First-principles data

formula & space group & theory & average volume per atom [Å³ per atom] & measured \\
\hline
Fe3Si & Fm-3m & DFT-LDA & 10 & volume = 11.24 Å³/atom (diffraction) \\